DFT results

Within hybrid DFT (HSE06), a neutral silicon antisite on the germanium site (Si_Ge) in zincblende Si0.5Ge0.5 (space group F-43m) (supercell size: 32 atoms) is found to have a calculated widest gap in the density of states around EF of 1.155 eV and a calculated energy of the lowest unoccupied state relative to the highest occupied state of 1.155 eV. As measured, Si0.5Ge0.5 (alloy, amorphous) has an optical gap of 1.45 eV (film, hydrogenated a-Si,Ge:H, about 50 at.% Ge, glow discharge, Tauc plot).
Within DFT (PBE), zincblende CdSe is found to have a length of lattice vector a of 6.201 Å. In experiments on it, a = 6.05 Å (cubic, 300 K).
Li2ScTaS4 (space group P2/m) was studied in rev-vdW-DF2, where its N(E) within ~0.4 eV of EF equals 0.340 states/eV per atom.
The (110) surface of Na3Bi (space group Fm-3m) (10.8 Å film) was studied in hybrid DFT (HSE06), where its calculated band gap Eg equals 0.22 eV. When Na3Bi (monolayer (single triple layer), (001) oriented, P63/mmc) is measured, the band gap is 0.44 eV (monolayer, film, 5 K, scanning tunnelling spectroscopy).
ordered NiGe0.5Si0.5 (space group Pmm2) was studied in DFT (PBEsol) (remark: doubtful: it includes the strain energy of another functional's geometry), where its ΔEf equals -0.36 eV per atom.
Within DFT (PBE), CuO(101) (space group P42/mmc) (t_film = 5.1 Å) is found to have a vacuum work function of 5.74 eV. Experimentally, CuO (tenorite, C2/c) has a work function of 5.3 eV.
Within DFT-LDA, ordered ZnS0.25Se0.5Te0.25(11-20) (space group P3m1) (t_film = 8.0 Å) is found to have a valence band maximum below the vacuum level of 5.81 eV.
Within DFT (PBEsol), WTiIr2O8(010) (space group Immm) (t_film = 9.7 Å) is found to have a specific surface energy of 1.56 J m⁻².
Phosphorus substituting for sulfur (P_S) in NbMoSSe3 (space group P3m1) (1 in every 4 substituted) was studied in MACE-MPA-0 (machine-learned potential) (remark: doubtful: it includes the strain energy of another functional's geometry), where its substitution energy equals 2.00 eV.
Within HSE06@PBE, Li2GeO3(100) (space group Cmc21) (t_film = 4.8 Å) is found to have a CBM depth below vacuum of 1.82 eV.
Within DFT (PBE), cubic Laves phase YNi2 is found to have a mean atomic volume of 15.5 Å³/atom. Measurements on it find a volume of 15.04 Å³/atom (diffraction).
Within RPBE, wurtzite AlAs(11-20) (t_film = 8.0 Å) is found to have a valence band maximum below the vacuum level of 5.32 eV. Experiment gives AlAs (F-43m) an ionisation energy of 6 eV.
Within DFT (r2SCAN), ordered MoGe0.5Si1.5(010) (space group Amm2) (t_film = 9.1 Å) is found to have a vacuum work function of 4.17 eV.
Within DFT (PBE), Pb substituting for Ga in zinc-blende GaSb (space group F-43m) (1 in 16) is found to have a length of lattice vector a of 6.269 Å, a mean dopant–neighbour distance over the 4 closest atoms of 2.929 Å and a relative change in mean atomic volume of 2.528 %.
TiS2 (space group P-3m1) was studied in DFT (PBE), where its N(E) within ~0.2 eV of EF equals 0.178 states/eV per atom and its average Fermi velocity equals 3.352 10⁵ m/s.
Within PET-OMat-S (machine-learned potential), cubic Laves phase LaAl2 (space group Fd-3m) is found to have a ΔEf of -0.51 eV per atom. When it is measured, the formation enthalpy is -150.7 kJ/mol.